Formula; Symmetry; System; expt.; Theory; Remark; Result
Sb2Se2Te; R3m, #160; -; volume = 28.79 Å³/atom (diffraction); PBE+D3(BJ); -; cell volume per atom 27.8 Å³/atom
O6SnTi2; C222, #21; -; -; GW (G0W0 from PBE); -; calculated energy gap 5.71 eV
Ge4SSe2Te; Pm, #6; uniaxial [010] strain of -3%, laterally clamped; -; rev-vdW-DF2; -; calculated energy gap 0.28 eV
YZn; Pm-3m; on the lattice of LaZn; YZn (Pm-3m): Debye temperature = 307 K (from the elastic constants, on a single crystal); DFT (PBE); -; "Poisson's ratio (Hill) 0.196; longitudinal sound velocity vl (polycrystalline) 3.700 km s⁻¹; vt (polycrystal) 2.276 km s⁻¹; Debye characteristic temperature from elastic data 250.6 K"
ordered Cd0.5Mg0.5Te; P3m1, #156; -; -; DFT (PBEsol); -; calculated energy gap 1.28 eV
CoRu; Cm, #8; -; -; PET-OMat-S (machine-learned potential); -; lowest zone-centre optic mode frequency (negative when imaginary) 114.3 cm^-1
BiO8Sc2Ta; I-4, #82; -; -; r2SCAN+rVV10; -; formation energy -2.83 eV/atom
ordered Cd0.2Zn0.8S; I-4m2, #119; -; -; Stillinger-Weber (force field); -; "C44 25.36 GPa; Poisson's ratio (Hill) 0.344; longitudinal sound velocity vl (polycrystalline) 5.071 km s⁻¹; vt (polycrystal) 2.474 km s⁻¹; Debye characteristic temperature from elastic data 301.2 K"
B1 NY; -; +0.8% (001) biaxial strain; unstrained NY (Fm-3m): volume = 14.65 Å³/atom (diffraction); DFT-LDA; -; cell volume per atom 14.1 Å³/atom
CuGaInO4; R3m, #160; -; -; PBE+D3(BJ); -; "N(E) within ~0.2 eV of EF 0.298 states/eV per atom; spin polarization P close to the Fermi level -88.40 %; largest on-site spin moment 0.617 μ_B"
O6PbSbTa; F-43m, #216; -; -; LAK; -; CBM effective mass 0.35 m_0
β-quartz O2Si; -; uniaxial [1-100] strain of -3.6%, laterally clamped; unstrained O2Si (P42/mnm): optical gap = 8.75 eV (single crystal, 290 K, optical absorption threshold); HSE06@PBE; -; calculated direct band gap 7.673 eV
B2CoFe; Amm2, #38; -; -; r2SCAN meta-GGA; -; "N(E) within ~0.2 eV of EF 0.547 states/eV per atom; mean Fermi velocity ⟨vF⟩ 2.203 10⁵ m/s; spin polarization P close to the Fermi level -29.65 %; largest on-site spin moment 1.521 μ_B"
AlInN7Sc5; Cm, #8; -2.4% (001) biaxial strain; -; r2SCAN meta-GGA; -; "distance from aluminum to the furthest atom in its first coordination sphere 2.142 Å; lattice strain perpendicular to the (001) planes 1.237 %"
ordered Mg0.5Hg0.5I2; P-4m2, #115; -; -; PBE+D3(BJ); -; "lowest zone-centre optic mode frequency (negative when imaginary) 15.58 cm^-1; ε∞ (isotropic average) 4.689; n∞ (orientational average) 2.165"
N3Sc2Y; P-3m1, #164; [1-100] axis strained uniaxially by -0.8%; -; HSE06 hybrid DFT; doubtful: the step to a band edge, which was taken from another method's bands, may not hold here; calculated energy gap 0.90 eV
GaO8Sc2SiY; Cm, #8; -; -; MACE-MPA-0 (machine-learned potential); -; cell volume per atom 12.2 Å³/atom
O4Pb3Sn; Pm, #6; -; -; HSE06@PBE; -; calculated direct band gap 2.464 eV
ordered Al0.25In0.75Sb; P-43m, #215; -; -; PET-OMat-S (machine-learned potential); -; lowest zone-centre optic mode frequency (negative when imaginary) 34.67 cm^-1
ordered In0.5Ga1.5O3; Cm, #8; -; -; DFT (PBE); -; cell volume per atom 11.9 Å³/atom
AlILiP; P6_3mc, #186; -; -; DFT (PBEsol); -; cell volume per atom 25.8 Å³/atom
ordered Na0.25Rb0.75H; Fmm2, #42; -; -; r2SCAN meta-GGA; -; "density 2.423 g/cm3; average nearest-neighbour interatomic distance 2.588 Å; unit cell dimension a 8.258 Å; lattice parameter b 11.30 Å; unit-cell parameter c 16.65 Å"
GdRu2Si2; I4/mmm; -; saturation moment per atom = 1.4 μB (ThCr2Si2-type tetragonal, forced ferromagnetic, single crystal, 5 K, magnetization); DFT-LDA; -; magnetic moment per atom 1.41 μB per atom
Co5Ge6HfNi; Cmm2, #35; under 5 GPa pressure; -; vdW-DF-cx; -; "N(E) within ~0.4 eV of EF 0.704 states/eV per atom; largest on-site spin moment 0.004 μ_B"